YPS (space group Pnma) was studied in r2SCAN, where its a-axis length equals 5.376 angstrom, its b lattice parameter equals 5.335 angstrom and its c-axis length equals 16.75 angstrom.

Y₃AlC₃ (space group Pmma) was studied in r2SCAN, where its a-axis length equals 7.050 angstrom, its b lattice parameter equals 3.582 angstrom and its c-axis length equals 9.970 angstrom.

Within r2SCAN, Ge₂TeS₂ (space group Cc) is found to have an a-axis length of 9.310 angstrom, a b lattice parameter of 14.86 angstrom and a c-axis length of 6.809 angstrom.

La₂Pt₆Pd₂P (space group Cm) was studied in r2SCAN, where its a-axis length equals 5.410 angstrom, its b lattice parameter equals 17.63 angstrom and its c-axis length equals 4.297 angstrom.

Br at the Te position in ZrSeTe (space group P2₁/m) (x_Br = 12.5%) was studied in r2SCAN+D3(BJ), where its a-axis length equals 6.583 angstrom, its b lattice parameter equals 3.872 angstrom, its c-axis length equals 6.692 angstrom, its average of the 3 shortest interatomic distances from the doping site equals 2.869 angstrom and its per-atom volume change ΔV/V0 equals -1.169 %.

Within r2SCAN, Ga₃Al₅N₈ (space group Pm) is found to have an a-axis length of 5.068 angstrom, a b lattice parameter of 6.269 angstrom and a c-axis length of 5.429 angstrom.

MgCdS2 (space group Pna21) was studied in HSE06, where its a-axis length equals 7.090 angstrom, its b lattice parameter equals 8.181 angstrom, its c-axis length equals 6.630 angstrom, its crystal density equals 3.469 g/cm3, its avg. NN distance rNN equals 2.472 angstrom and its separation of the closest pair of atoms equals 2.445 angstrom.

Within r2SCAN, Ca substituting for Ag in AgAlO2 (space group Pna21) (1 in 8) is found to have an a-axis length of 5.431 angstrom, a b lattice parameter of 7.032 angstrom, a c-axis length of 5.397 angstrom, an average of the 4 shortest interatomic distances from the doping site of 2.327 angstrom and a per-atom volume change ΔV/V0 of 1.190 %.

Within r2SCAN, Au at the Mg position in MgYCu (space group Pbcm) (1 of 8 replaced) is found to have an a-axis length of 5.434 angstrom, a b lattice parameter of 8.186 angstrom, a c-axis length of 5.631 angstrom, an average of the 6 shortest interatomic distances from the doping site of 2.819 angstrom and a per-atom volume change ΔV/V0 of -1.701 %.

SrCu₃O₄ (space group P4/mmm) was studied in r2SCAN, where its a-axis length equals 5.458 angstrom and its c-axis length equals 3.562 angstrom. Experiment gives SrCu3O4 (P4/mmm) a = 5.42 Å (film, 30 nm, electron diffraction).

Within r2SCAN, Hf₂TiCN₂ (space group P3̄m1) is found to have an a-axis length of 3.174 angstrom and a c-axis length of 7.697 angstrom.

CdZn₂O₃ (space group Cc) was studied in HSE06, where its a-axis length equals 5.783 angstrom, its b lattice parameter equals 10.09 angstrom, its c-axis length equals 5.745 angstrom, its crystal density equals 6.095 g/cm3, its avg. NN distance rNN equals 2.010 angstrom and its β (conventional cell) equals 108.8 °.

Within r2SCAN, Cu substituting for Be in BeCd2SeTe2 (space group I-4m2) (1 in 5) is found to have an a-axis length of 4.297 angstrom, a c-axis length of 18.72 angstrom, an average of the 4 shortest interatomic distances from the doping site of 2.606 angstrom and a per-atom volume change ΔV/V0 of 0.557 %.

Nb at the Hf position in Hf₃TiS₈ (space group R3̄m) (1 of 12 replaced) was studied in r2SCAN+D3(BJ), where its a-axis length equals 7.130 angstrom, its c-axis length equals 17.83 angstrom, its average of the 6 shortest interatomic distances from the doping site equals 2.474 angstrom and its per-atom volume change ΔV/V0 equals -1.424 %.

Within r2SCAN, N at the C position (site 2 of 2) in Hf₅C₃Sn₂ (space group C2/m) (1 of 9 replaced) is found to have an a-axis length of 5.754 angstrom, a b lattice parameter of 3.322 angstrom, a c-axis length of 17.12 angstrom, an average of the 6 shortest interatomic distances from the doping site of 2.298 angstrom and a per-atom volume change ΔV/V0 of -0.584 %.

Ni at the Co position in ThCr2Si2-type LaCo₂P₂ (space group I4/mmm) (x_Ni = 25%) was studied in PBEsol, where its a-axis length equals 3.768 angstrom, its c-axis length equals 10.87 angstrom, its average of the 4 shortest interatomic distances from the doping site equals 2.219 angstrom and its per-atom volume change ΔV/V0 equals 0.425 %.

Within r2SCAN+D3(BJ), Cd at the Ta position (site 3 of 3) in 4H(a)-tantalum(IV) selenide (1 of 12 replaced) is found to have an a-axis length of 3.481 angstrom, a c-axis length of 25.63 angstrom, an average of the 6 shortest interatomic distances from the doping site of 2.798 angstrom and a per-atom volume change ΔV/V0 of 1.913 %.

P at the N position (site 2 of 3) in Cr₃N₂ (space group C2/m) (1 of 18 replaced) was studied in r2SCAN (remark: doubtful: the cells may be in different spin or electronic states, so their differences needn't come from the stated change), where its a-axis length equals 13.69 angstrom, its b lattice parameter equals 2.860 angstrom, its c-axis length equals 7.717 angstrom, its average of the 6 shortest interatomic distances from the doping site equals 2.237 angstrom and its per-atom volume change ΔV/V0 equals 10.87 %.

Within r2SCAN, AgInSbS₄ (space group Imma) is found to have an a-axis length of 7.617 angstrom, a b lattice parameter of 7.694 angstrom and a c-axis length of 11.08 angstrom.

Within r2SCAN, La₂Au₄GaSi₃ (space group P4̄m2) is found to have an a-axis length of 4.386 angstrom and a c-axis length of 10.36 angstrom.

Within r2SCAN, Sb at the In position in thortveitite-type indium pyrosilicate (1 of 10 replaced) is found to have an a-axis length of 6.690 angstrom, a b lattice parameter of 8.651 angstrom, a c-axis length of 4.695 angstrom, an average of the 6 shortest interatomic distances from the doping site of 2.280 angstrom and a per-atom volume change ΔV/V0 of 0.669 %.

Pd at the Lu position in fergusonite lutetium orthoniobate (1 of 4 replaced) was studied in HSE06, where its a-axis length equals 6.887 angstrom, its b lattice parameter equals 10.95 angstrom, its c-axis length equals 4.980 angstrom, its average of the 8 shortest interatomic distances from the doping site equals 2.376 angstrom and its per-atom volume change ΔV/V0 equals -0.601 %.

Bi at the Te position (site 2 of 4) in CdZn₆Se₃Te₄ (space group Cm) (1 of 12 replaced) was studied in r2SCAN, where its a-axis length equals 7.296 angstrom, its b lattice parameter equals 4.214 angstrom, its c-axis length equals 24.60 angstrom, its average of the 4 shortest interatomic distances from the doping site equals 2.752 angstrom and its per-atom volume change ΔV/V0 equals 0.052 %.

Within r2SCAN, Sc₂Se (space group P6₃/mmc) is found to have an a-axis length of 3.594 angstrom and a c-axis length of 12.28 angstrom.

Mg at the Al position in Ga₃AlP₂As₂ (space group Amm2) (1 of 4 replaced) was studied in r2SCAN, where its a-axis length equals 3.946 angstrom, its b lattice parameter equals 7.884 angstrom, its c-axis length equals 11.18 angstrom, its average of the 4 shortest interatomic distances from the doping site equals 2.506 angstrom and its per-atom volume change ΔV/V0 equals 0.986 %.

BaCo₂S₃ (space group Cmcm) was studied in r2SCAN, where its a-axis length equals 8.820 angstrom, its b lattice parameter equals 11.32 angstrom and its c-axis length equals 5.223 angstrom.

Within r2SCAN, O at the N position (site 2 of 3) in Nb₆CN₅ (space group P6̄m2) (1 of 20 replaced) is found to have an a-axis length of 2.968 angstrom, a c-axis length of 17.26 angstrom, an average of the 6 shortest interatomic distances from the doping site of 2.261 angstrom and a per-atom volume change ΔV/V0 of 0.127 %.

Within r2SCAN, CsNaPtAs₂ (space group C2/c) is found to have an a-axis length of 6.903 angstrom, a b lattice parameter of 12.78 angstrom and a c-axis length of 6.252 angstrom.

Within r2SCAN+D3(BJ), Y₂CI₂ (space group P3̄m1) is found to have an a-axis length of 3.857 angstrom and a c-axis length of 10.49 angstrom. In the lab, it shows a = 3.922, c = 10.404 Å.

Si substituting for C (site 2 of 2) in Lu4B3C4 (space group P2/m) (1 in 16) was studied in PBEsol, where its a-axis length equals 3.364 angstrom, its b lattice parameter equals 3.464 angstrom, its c-axis length equals 11.88 angstrom, its average distance from the dopant site to its nearest neighbor equals 1.919 angstrom and its per-atom volume change ΔV/V0 equals 2.515 %.

Ag₂HgSiS₄ (space group Pmn2₁) was studied in HSE06, where its a-axis length equals 7.699 angstrom, its b lattice parameter equals 7.075 angstrom, its c-axis length equals 6.626 angstrom, its crystal density equals 5.270 g/cm3, its avg. NN distance rNN equals 2.285 angstrom and its average distance d_avg from Si to the 4 nearest atoms equals 2.133 angstrom.

Within HSE06, Au at the Mg position (site 2 of 2) in magnesium monosulfide (MgS) (space group Pmmn) (1 of 24 replaced) is found to have an a-axis length of 4.071 angstrom, a b lattice parameter of 12.44 angstrom, a c-axis length of 5.805 angstrom, an average of the 4 shortest interatomic distances from the doping site of 2.531 angstrom and a per-atom volume change ΔV/V0 of -0.042 %.